{"formula": "orthorhombic gallium nitride (GaN)", "sg": "#36", "xc": "PBEsol", "elastic constant C44 [GPa]": 92.24, "highest zone-centre vibration of the computed cell [cm⁻¹]": 677.9, "Poisson's ratio (Hill average)": 0.259, "longitudinal speed of sound in a polycrystal [km/s]": 7.372, "transverse speed of sound in a polycrystal [km/s]": 4.204, "elastic Debye temperature [K]": 618.8, "measured": "GaN (P63mc): transverse speed of sound 4.44 km/s (from the single-crystal elastic constants), Debye temperature 653 K (single crystal, from elastic constants, average of measured single-crystal elastic constants); GaN (wurtzite, P63mc): Poisson's ratio 0.23, longitudinal speed of sound 8 km/s"}
{"formula": "hexagonal sodium tin arsenide (NaSnAs)", "sg": "#186", "xc": "PET-MAD-S 1.6+D3(BJ) (machine-learned potential)", "elastic constant C44 [GPa]": 21.27, "Poisson's ratio (Hill average)": 0.228}
{"formula": "MoSi2-type Ti2Pd", "sg": "I4/mmm", "xc": "PET-OMAD-S (machine-learned potential)", "elastic constant C44 [GPa]": 85.58, "Poisson's ratio (Hill average)": 0.341, "longitudinal speed of sound in a polycrystal [km/s]": 5.301, "transverse speed of sound in a polycrystal [km/s]": 2.602, "elastic Debye temperature [K]": 348.7}
{"formula": "ZnGa4As4S", "sg": "R3m", "xc": "PET-OMAD-S (machine-learned potential)", "elastic constant C44 [GPa]": 31.70, "Poisson's ratio (Hill average)": 0.263, "longitudinal speed of sound in a polycrystal [km/s]": 4.728, "transverse speed of sound in a polycrystal [km/s]": 2.681, "elastic Debye temperature [K]": 316.3}
{"formula": "hexagonal cesium niobium sulfide (CsNbS2)", "sg": "#187", "xc": "PBEsol", "elastic constant C44 [GPa]": 40.73, "Poisson's ratio (Hill average)": 0.244, "longitudinal speed of sound in a polycrystal [km/s]": 4.994, "transverse speed of sound in a polycrystal [km/s]": 2.906, "elastic Debye temperature [K]": 344.3}
{"formula": "PtAl4", "sg": "I4/mmm", "xc": "EAM (force field)", "elastic constant C44 [GPa]": 44.55, "Poisson's ratio (Hill average)": 0.330, "longitudinal speed of sound in a polycrystal [km/s]": 4.955, "transverse speed of sound in a polycrystal [km/s]": 2.496, "elastic Debye temperature [K]": 332.2}
{"formula": "rhombohedral Co-Pd-Sn compound Co2PdSn4", "sg": "#166", "xc": "MACE-MPA-0 (machine-learned potential)", "elastic constant C44 [GPa]": 52.56, "Poisson's ratio (Hill average)": 0.325, "longitudinal speed of sound in a polycrystal [km/s]": 4.207, "transverse speed of sound in a polycrystal [km/s]": 2.143, "elastic Debye temperature [K]": 266.2}
{"formula": "tetragonal cesium rubidium chloride (CsRbCl2)", "sg": "#123", "xc": "PET-MAD-S 1.6+D3(BJ) (machine-learned potential)", "elastic constant C44 [GPa]": 7.59, "Poisson's ratio (Hill average)": 0.259, "longitudinal speed of sound in a polycrystal [km/s]": 3.026, "transverse speed of sound in a polycrystal [km/s]": 1.725, "elastic Debye temperature [K]": 179.6}
{"formula": "rhombohedral GeSiSn3", "sg": "#160", "xc": "GFN1-xTB (tight binding)", "elastic constant C44 [GPa]": 16.43, "highest zone-centre vibration of the computed cell [cm⁻¹]": 376.3, "energy of mixing from Sn3Ge2 and Sn3Si2 in the R3m structure [meV/atom]": -48.13, "Poisson's ratio (Hill average)": 0.361, "Vickers hardness (empirical estimate) [GPa]": 2.968, "longitudinal speed of sound in a polycrystal [km/s]": 4.165}
{"formula": "tetragonal Cs4HITe", "sg": "#107", "xc": "PET-MAD-S 1.6+D3(BJ) (machine-learned potential)", "elastic constant C44 [GPa]": 4.18, "Poisson's ratio (Hill average)": 0.297, "longitudinal speed of sound in a polycrystal [km/s]": 2.142, "transverse speed of sound in a polycrystal [km/s]": 1.150, "elastic Debye temperature [K]": 106.9}
{"formula": "tetragonal Hf-Ru-Ga compound HfRuGa5", "sg": "#123", "xc": "PET-OMat-S (machine-learned potential)", "elastic constant C44 [GPa]": 57.17, "Poisson's ratio (Hill average)": 0.314, "longitudinal speed of sound in a polycrystal [km/s]": 4.418, "transverse speed of sound in a polycrystal [km/s]": 2.301, "elastic Debye temperature [K]": 297.0}
{"formula": "tetragonal Mn-Rh-Au compound Mn4RhAu3", "sg": "#139", "xc": "SevenNet-0 (machine-learned potential)", "remark": "not the ground state", "elastic constant C44 [GPa]": 48.60, "Poisson's ratio (Hill average)": 0.431, "longitudinal speed of sound in a polycrystal [km/s]": 3.546, "transverse speed of sound in a polycrystal [km/s]": 1.233, "elastic Debye temperature [K]": 165.2}
{"formula": "hexagonal Ti-Ir-Rh-In compound Ti3IrRhIn3", "sg": "#174", "xc": "PET-MAD-S 1.6 (machine-learned potential)", "elastic constant C44 [GPa]": 66.00, "Poisson's ratio (Hill average)": 0.299, "longitudinal speed of sound in a polycrystal [km/s]": 4.788, "transverse speed of sound in a polycrystal [km/s]": 2.562, "elastic Debye temperature [K]": 327.3}
{"formula": "tetragonal Ta-Rh compound TaRh", "sg": "#129", "xc": "PET-OMAD-S (machine-learned potential)", "elastic constant C44 [GPa]": 99.44, "Poisson's ratio (Hill average)": 0.404}
{"formula": "tetragonal La-Au-Ga-Al compound LaAuGa2Al4", "sg": "#123", "xc": "PET-MAD-S 1.6 (machine-learned potential)", "elastic constant C44 [GPa]": 52.88, "Poisson's ratio (Hill average)": 0.284, "longitudinal speed of sound in a polycrystal [km/s]": 4.976, "transverse speed of sound in a polycrystal [km/s]": 2.732, "elastic Debye temperature [K]": 337.9}
{"formula": "tetragonal indium gallium antimonide (InGa4Sb5)", "sg": "#119", "xc": "PBEsol", "elastic constant C44 [GPa]": 35.08, "Poisson's ratio (Hill average)": 0.263, "Vickers hardness (empirical estimate) [GPa]": 4.202, "longitudinal speed of sound in a polycrystal [km/s]": 3.928, "transverse speed of sound in a polycrystal [km/s]": 2.228, "elastic Debye temperature [K]": 238.2}
{"formula": "tetragonal yttrium zinc germanide (Y4ZnGe3)", "sg": "#123", "xc": "PET-OMat-S (machine-learned potential)", "elastic constant C44 [GPa]": 11.76, "Poisson's ratio (Hill average)": 0.403, "longitudinal speed of sound in a polycrystal [km/s]": 3.787, "transverse speed of sound in a polycrystal [km/s]": 1.527, "elastic Debye temperature [K]": 181.8}
{"formula": "tetragonal titanium niobium molybdenum germanide (Ti3NbMoGe3)", "sg": "#99", "xc": "SevenNet-l3i5 (machine-learned potential)", "remark": "doubtful: it relaxed to a cell whose proportions differ from the given one's by over 8%", "elastic constant C44 [GPa]": 48.25, "Poisson's ratio (Hill average)": 0.385, "longitudinal speed of sound in a polycrystal [km/s]": 4.487, "transverse speed of sound in a polycrystal [km/s]": 1.944, "elastic Debye temperature [K]": 257.7}
{"formula": "hexagonal gold selenide (Au5Se)", "sg": "#189", "xc": "MACE-MPA-0 (machine-learned potential)", "elastic constant C44 [GPa]": 10.17, "Poisson's ratio (Hill average)": 0.462, "longitudinal speed of sound in a polycrystal [km/s]": 2.865, "transverse speed of sound in a polycrystal [km/s]": 0.762, "elastic Debye temperature [K]": 97.49}
{"formula": "tetragonal cesium silver osmium oxide (CsAgOsO4)", "sg": "#82", "xc": "MACE-MPA-0 (machine-learned potential)", "elastic constant C44 [GPa]": 1.70, "Poisson's ratio (Hill average)": 0.403, "longitudinal speed of sound in a polycrystal [km/s]": 2.124, "transverse speed of sound in a polycrystal [km/s]": 0.855, "elastic Debye temperature [K]": 100.0}
{"formula": "rhombohedral Lu-Mn-Fe compound Lu2Mn3Fe", "sg": "#166", "xc": "PBEsol", "elastic constant C44 [GPa]": 52.55, "largest spin moment on one atom [μB]": 1.671}
{"formula": "cubic V-W-Cr compound VWCr2", "sg": "#225", "xc": "r²SCAN", "elastic constant C44 [GPa]": 87.93, "Poisson's ratio (Hill average)": 0.315, "longitudinal speed of sound in a polycrystal [km/s]": 6.258, "transverse speed of sound in a polycrystal [km/s]": 3.252, "elastic Debye temperature [K]": 461.6}
{"formula": "AuVS2", "sg": "R-3m", "xc": "SevenNet-l3i5 (machine-learned potential)", "elastic constant C44 [GPa]": 19.16, "Poisson's ratio (Hill average)": 0.349, "longitudinal speed of sound in a polycrystal [km/s]": 3.855, "transverse speed of sound in a polycrystal [km/s]": 1.855, "elastic Debye temperature [K]": 238.7}
{"formula": "trigonal As3Ga2In2Sb", "sg": "#156", "xc": "PBEsol", "elastic constant C44 [GPa]": 22.03, "Poisson's ratio (Hill average)": 0.293, "Vickers hardness (empirical estimate) [GPa]": 3.978, "longitudinal speed of sound in a polycrystal [km/s]": 4.035, "transverse speed of sound in a polycrystal [km/s]": 2.184, "elastic Debye temperature [K]": 242.2}